Simulation summary

Crystal	Symmetry	Case	Method	Remark	Result	measured
In5GaP3As3	Cm	-	MACE-MPA-0 (machine-learned potential)	-	bulk modulus 62 GPa	-
ZnPb3O4	Amm2	-	HSE06 hybrid DFT	doubtful: two programs disagree under PBEsol	V/N 19.6 A^3/atom	-
Nb3MoRu2	P4/mmm	+1.5% uniaxial strain along [001], other dimensions held	r2SCAN meta-GGA	doubtful: the k-mesh, or the interpolation on it, may be too coarse	D(E) averaged from about 0.2 eV below to about 0.2 eV above E_F 0.726 states/eV per atom	-
WCr3P6Sb2	Cm	-	OFR2	doubtful: it includes the strain energy of another functional's geometry	enthalpy of formation -0.17 eV/atom	-
Fe7Sn	I4/mmm	-	SCAN+rVV10	-	D(E) averaged from about 0.2 eV below to about 0.2 eV above E_F 0.524 states/eV per atom; spin polarization near E_F -29.53 %; max. atomic spin moment m_s 2.592 Bohr magnetons	-
HfPd2In	P4/mmm	-	PBEsol+DMFT	-	maximum dynamically screened moment of a d shell in the paramagnetic state 0.008 Bohr magnetons; highest instantaneous on-site magnetic moment of the d electrons 0.775 Bohr magnetons; m*/m_band 1.011	-
Nb2Rh2TlSb	I-42d	-	r2SCAN meta-GGA	-	harmonic mean of the directional hole effective masses 0.285 mₑ; G_VRH 62.46 GPa; polycrystalline Young's modulus (Hill) 166.4 GPa; elastic stiffness coefficient c11 245.9 GPa; elastic stiffness coefficient c12 124.6 GPa	-
Sr4PdCuZn2	P-6m2	-	r2SCAN+D3(BJ)	-	frequency of the lowest Γ-point optical mode (negative values denote imaginary frequencies) 17.87 cm^-1	-
Cd4Sn4Se7Te	Pmm2	-	PET-OMat-S (machine-learned potential)	without LO-TO splitting	highest optical phonon frequency at Γ 170 cm^-1	-
Co2Ir2NiAg	Amm2	spins 120° spiral	DFT (PBEsol)	-	mean nearest-neighbour distance 2.553 Å	-
RhCu5	P4/mmm	-	LDA (VWN)	-	D(E) averaged from about 0.2 eV below to about 0.2 eV above E_F 0.683 states/eV per atom	-
ZnAs2F12	P-1	at 1.5 GPa	r2SCAN+D3(BJ)	-	longest center-to-vertex distance in the F coordination polyhedron 2.025 Å; relative change in volume ΔV/V_0 -4.329 %	-
ZnSiO3	Pmma	-	DD-r2SCANH	-	theoretical lowest direct band-gap energy E_dir 6.254 eV	-
WReSe4	-	sheet	r2SCAN meta-GGA	-	mean nearest-neighbour distance 2.514 Å; thickness t measured between outermost atomic centres 3.539 Å; lattice constant a 3.253 Å; lattice constant b 5.801 Å; mean bond length between the W site and its 6 nearest neighbours 2.554 Å	-
NaTaO3	Fd-3m	-	DFT (PBEsol)	-	V/N 14.1 A^3/atom	NaTaO3 (Pnma): volume 11.74 Å³/atom (diffraction)
σ-Ni2P2O7	P21/c	-	PBEsol+DMFT	not the ground state	maximum dynamically screened moment of a d shell in the paramagnetic state 1.896 Bohr magnetons; highest instantaneous on-site magnetic moment of the d electrons 1.923 Bohr magnetons	-
BaPbAu2As2	P-3m1	-	M06-SX	-	D(E) averaged from about 0.2 eV below to about 0.2 eV above E_F 0.089 states/eV per atom	-
Zr3SSe2Te3	P3m1	on the lattice of Pt3SSe2Te3	r2SCAN+rVV10	-	D(E) averaged from about 0.2 eV below to about 0.2 eV above E_F 0.218 states/eV per atom	-
LiAs3O8	C2/m	-1.5% biaxial strain in the (001) plane	r2SCAN meta-GGA	-	V/N 11.3 A^3/atom	-
BeHgSiSe4	I-4	on the lattice of BeHgGeSe4	PET-OMAD-S (machine-learned potential)	-	G_VRH 24.20 GPa; polycrystalline Young's modulus (Hill) 60.04 GPa; elastic stiffness coefficient c11 58.46 GPa; elastic stiffness coefficient c12 25.20 GPa; elastic stiffness coefficient c13 29.80 GPa; elastic stiffness coefficient c33 61.09 GPa	-
La2InO2	I4/mmm	+1.6% biaxial strain in the (001) plane	HSE06 hybrid DFT	-	theoretical bandgap 0.00 eV	-
InPbTe2	P4/mmm	on the lattice of InGeTe2	SCAN	-	theoretical bandgap 0.00 eV	-
TiCu2Al	P4/mmm	-	DFT-LDA	-	D(E) averaged from about 0.2 eV below to about 0.2 eV above E_F 0.827 states/eV per atom; mean magnitude of the group velocity on the Fermi surface 3.833 10⁵ m/s; max. atomic spin moment m_s 0.000 Bohr magnetons	-
Mo	I4/mmm	-	r2SCAN meta-GGA	-	V/N 16.0 A^3/atom	Mo (Im-3m): volume 15.59 Å³/atom (diffraction)